Simulation summary

fluorite-type BaF2 by PBEsol, at 300 K with vibrations, on the crystal relaxed again in that => V/N 19.7 Å3/atom; vs lab value: volume 19.86 Å³/atom (diffraction)
CoTiO3 (R-3) by r2SCAN+rVV10 => V/N 10.1 Å3/atom; vs lab value: volume 10.27 Å³/atom (diffraction)
Tm2ZnS4 (Pnma) by HSE06 => V/N 23.2 Å3/atom; vs lab value: volume 23.21 Å³/atom (diffraction)
C15 ZrFe2 by optB88-vdW => V/N 14.3 Å3/atom; vs lab value: volume 14.83 Å³/atom (diffraction)
MnP-type PtSi by revPBE+D3 => V/N 14.6 Å3/atom; vs lab value: volume 14.79 Å³/atom (diffraction)
LiGaS2 (Pna21) by HSEsol => V/N 19.6 Å3/atom; vs lab value: volume 20.01 Å³/atom (diffraction)
KH (Fm-3m) by vdW-DF3-opt2 => V/N 21.9 Å3/atom; vs lab value: volume 23.15 Å³/atom (diffraction)
MnP-type NiSi (Pnma) by rVV10 => V/N 12.5 Å3/atom; vs lab value: volume 12.09 Å³/atom (diffraction)
Au2 Tm1 (I4/mmm, No. 139) by vdW-DF3-opt2 => V/N 19.9 Å3/atom; vs lab value: volume 19.69 Å³/atom (diffraction)
Heusler Ni2VSn (Fm-3m, No. 225) by PBE => V/N 13.9 Å3/atom; vs lab value: volume 13.74 Å³/atom (diffraction)
jamesonite (Pb4FeSb6S14) by r2SCAN+D3 (remark: D3 may have made this false) => V/N 24.2 Å3/atom; vs lab value: volume 24.14 Å³/atom (diffraction)
C40 CrSi2 (P6222) by OFR2 => V/N 11.6 Å3/atom; vs lab value: volume 12.02 Å³/atom (diffraction)
gaspéite (NiCO3) by HSE06+D3 (remark: D3 may have made this false) => V/N 8.9 Å3/atom; vs lab value: volume 8.98 Å³/atom (diffraction)
periclase (MgO) by PBEsol, at 300 K with vibrations, on the crystal relaxed again in that => V/N 9.5 Å3/atom; vs lab value: volume 9.33 Å³/atom (diffraction)
Ge3 Ni1 Y1 (Cmmm, No. 65) by LAK => V/N 18.6 Å3/atom
β-Ag2MoO4 by revPBE => V/N 15.7 Å3/atom; vs lab value: volume 14.45 Å³/atom (298 K, diffraction)